First-principles data

When Rb4BeP2 (space group #166) is calculated with r2SCAN meta-GGA, the formation energy from the elements is -0.48 eV atom⁻¹.
We ran r2SCAN+rVV10 on AuSbTe (space group #15) and found that its formation energy from the elements is -0.12 eV atom⁻¹.
When TiN (space group Pm-3m) is calculated with r2SCAN meta-GGA, the formation energy from the elements is -0.84 eV atom⁻¹. In experiments on TiN (Fm-3m), the formation enthalpy is -338.1 kJ/mol (298 K).
We ran r2SCAN+rVV10 on α-calcium nitride and found that its formation energy from the elements is -1.00 eV atom⁻¹. In the lab, Ca3N2 (Ia-3) shows a formation enthalpy of -430 kJ/mol.
When NiBe5 (space group #216) (no spin) is calculated with r2SCAN meta-GGA, the formation energy from the elements is -0.24 eV atom⁻¹.
When CsFeF3 (space group Cmmm) is calculated with r2SCAN+U, the formation energy from the elements is -2.74 eV atom⁻¹.
We ran r2SCAN meta-GGA on RbAg2F7 (space group #15) and found that its formation energy from the elements is -1.62 eV atom⁻¹.
When CsBaAsP6 (space group #4) is calculated with DFT (PBEsol), the formation energy from the elements is -0.46 eV atom⁻¹.
We ran DFT (PBE) on NbSn2 (space group Fddd) and found that its formation energy from the elements is -0.13 eV atom⁻¹.
We ran r2SCAN+U on Ba2YUO6 (space group Fm-3m) and found that its formation energy from the elements is -3.58 eV atom⁻¹.
We ran r2SCAN+rVV10 on ruthenium(III) bromide (space group #148) and found that its formation energy from the elements is -0.40 eV atom⁻¹. As measured, RuBr3 (phase not stated) has a formation enthalpy of -33 kcal/mol (298 K).
We ran PBE+U on Ca2Ni3F12 (space group #148) and found that its formation energy from the elements is -2.77 eV atom⁻¹.